Calculated properties

At the DFT-LDA level, BiSbSeTe2 [Cm] (remark: doubtful: it includes the strain energy of another functional's geometry) shows an energy relative to the C2/m order with 56% unlike pairs of 1.056 meV/atom.
At the DFT (PBEsol) level, LaPbAlTiO6 [I-4m2] shows a volume of 11 Å³/atom.
At the PET-OMat-S (machine-learned potential) level, cubic RbKCa2F6 [Fm-3m] (+1% uniaxial strain parallel to [001]) shows an energy relative to the unstrained cell of 0.518 meV/atom and a uniaxial stress, positive in tension of 0.896 GPa.
According to HSE06@PBE, monoclinic ZrPtS4 [P2/c] (at 2 gigapascals) has a theoretical smallest direct gap of 1.266 eV.
According to DFT (PBEsol), Ni20B6Sn3 [Fm-3m] (+3% uniaxial strain along [111], other dimensions held) (remark: doubtful) has an energy relative to the unstrained cell of 9.101 meV/atom and a uniaxial stress, positive in tension of 9.213 GPa.
At the DFT-LDA level, a 2D sheet of WZrS3Se (in the WMoS3Se lattice) (remark: doubtful) shows a work function of 5.8 eV.
Experimentally, ZrO2 (tetragonal, P42/nmc) at ambient pressure has a band gap of 5.8 eV. At the DFT (PBE) level, t-zirconium dioxide (at 6 gigapascals) shows a theoretical band gap of 4.0 eV.
Experiment gives Mg0.25Zn0.75O (alloy, wurtzite, P63mc) a band gap of 3.8 eV (film, 300 K, optical absorption). At the HSE06@PBE level, MgZn3O4 [P3m1] (-3% biaxial strain in the (0001) plane) shows a theoretical band gap of 2.8 eV.
At the HSE06+D3(BJ) level, AuI [P63mc] shows a theoretical smallest direct gap of 0.715 eV.
At the WC level, hexagonal Fe2Cu2InAl [P-6m2] shows a density of states at the Fermi level of 1.003 states/eV per atom, a spin polarisation near the Fermi level of -64.61 % and a largest spin moment on one atom of 2.275 μB.
According to revPBE, a sheet of WMoS4 (+1.5% biaxial strain in its plane) has an electron affinity of 4.3 eV.
When CsBr (Pm-3m) is measured, the band gap is 7.3 eV. According to GW (G0W0@PBE), rock-salt CsBr [Fm-3m] has a theoretical band gap of 7.0 eV.
According to DFT-LDA, trigonal zinc silicon nitride (ZnSiN2) [P3m1] (at 1.5 gigapascals) has a volume of 10 Å³/atom.
When GaAs (F-43m) is measured, the bulk modulus is 75.4 GPa (298 K, adiabatic). According to DFT-LDA, zinc-blende gallium arsenide has a bulk modulus of 75 GPa.
At the SCAN level, spinel cadmium chromite (non-spin-polarized) (remark: doubtful: it includes the strain energy of another functional's geometry) shows an energy relative to the ferromagnetic start of 2625 meV per Cr atom.
According to PET-OMAD-S (machine-learned potential), tetragonal MgAg5Cd4 [P4/mmm] ((110)-plane biaxial strain: -2%) has a volume of 18 Å³/atom.